compound  space group  system  method  remark  result  observed
stannite Cu2ZnGeS4  No. 121  -  HSE06 with spin-orbit coupling where it matters, at 300 K  -  density-of-states mass of the holes in HSE06 1.14 mₑ  -
Fe2TiO5  Cmcm  -  r²SCAN+U (on a learned potential's structures, which DFT didn't relax again where its forces were small, with any size correction from that potential's own relaxations)  here with no correction for the supercell's size  migration barrier for O by vacancies in all three directions 1.64 eV  -
Sc2Co  No. 140  -  r2SCAN  -  bulk modulus 75 GPa  -
ZrPdSb  No. 62  -  r2SCAN  -  shear modulus 35 GPa; Young's modulus 97 GPa  -
TaMoReS6  P1  -  r²SCAN+rVV10  -  shear modulus 38 GPa; Young's modulus 93 GPa  -
double perovskite Ba2MgWO6  Fm-3m  -  the study of doping limits (r²SCAN, against HSE06's band edges)  -  n-type doping limit below the conduction-band bottom -0.10 eV; p-type doping limit above the valence-band top 0.94 eV  -
Ta4Cu3  P6/mmm  -  r2SCAN  -  density 14.33 g/cm³; energy above competing phases 25 meV/atom; cohesive energy 6.20 eV/atom; states at Fermi level 0.68 per eV per atom  -
pyrochlore Gd2Sn2O7  -  (2 1 1) face  r2SCAN  may be polar  surface energy 1.9 J/m²  -
Ca2LaFe2GaO8  No. 6  -  HSE06  -  calculated band gap 3.5 eV  -
CuMgGaTe3  Cm  -  r²SCAN+rVV10  -  static permittivity that screens a point charge 10.9  -
La9InTe14  No. 1  (1 -1 0) face  r²SCAN+rVV10  may be polar  surface energy 0.6 J/m²  -
Ag2BeSnS4  I-42m  (110) surface  r2SCAN  -  ionization potential 6.0 eV  -
Zr2ZnN  No. 63  (0 0 1) face  PBEsol  -  surface energy 1.8 J/m²  -
ZrMnIr  No. 74  (1 0 0) face, slab: large  r2SCAN  -  adsorption energy of H2O by r2SCAN -1.08 eV; adsorption energy of NH3 by r2SCAN -1.26 eV; adsorption energy of H2O less that of NH3 by r2SCAN 0.178 eV  -
Ho2Cu2Zn  No. 127  (2 1 1) face  r2SCAN  -  surface energy 1.2 J/m²  -
CaPd5Ge2  Immm  -  r2SCAN  -  volume 17 Å³ per atom  -
calcite LuBO3  R-3c  -  r2SCAN  -  density 6.84 g/cm³; energy above competing phases 8 meV/atom; cohesive energy 7.09 eV/atom  LuBO3 (phase not stated): density 6.9 g/cm³
IrZnIn  Pnma  -  r2SCAN  -  density 12.38 g/cm³; energy above competing phases 75 meV/atom; cohesive energy 3.87 eV/atom; states at Fermi level 0.37 per eV per atom  -
TbPdSn  No. 189  -  r2SCAN  -  density 9.78 g/cm³; energy above competing phases -84 meV/atom; states at Fermi level 0.32 per eV per atom  -
L21 Au2ZrIn  -  -  r2SCAN  -  density 12.85 g/cm³; states at Fermi level 0.31 per eV per atom  -
scheelite-type ScVO4  I41/a  -  r2SCAN  -  volume 10 Å³ per atom  ScVO4 (I41/amd): volume 11.79 Å³/atom (296 K, diffraction)
rock-salt MgS  Fm-3m  -  r2SCAN  -  calculated band gap 3.5 eV  -
MnCoSi2  No. 4  -  r2SCAN  -  bulk modulus 206 GPa  -
ordered AgGaTe1.5S0.5  No. 5  (1 1 -1) face  r²SCAN+rVV10  -  surface energy 0.4 J/m²  -